formula, symmetry, system, measured, theory, mean atomic volume [Å³ per atom]
W3NbGeSi7, P4mm, -, -, r²SCAN, 14
trigonal SrCaAu₂Al₂, "P3̄m1, trigonal", -, -, HSE06, 24
orthorhombic diboron trisulfide (B₂S₃), "Cmc2₁, orthorhombic", -0.5% [100] uniaxial strain, unstrained B2S3 (P21/c): volume 20.04 Å³/atom (diffraction), SevenNet-0 (machine-learned potential), 15
triclinic Ag₂Ge, "P1̄, triclinic", -, -, HSEsol, 17
monoclinic InAl₃N₃P, "Pm, monoclinic", -, -, GGA-PBEsol, 14
hexagonal TiNiCuAl, "P6₃mc, hexagonal", -, -, r2SCAN+rVV10, 13
monoclinic C₂H₃AgClN, "P2₁/m, monoclinic", 4.5 GPa, -, PET-OMat-S+D3(BJ) (machine-learned potential), 11
BePbSb2, I-42d, -, -, r2SCAN-L, 30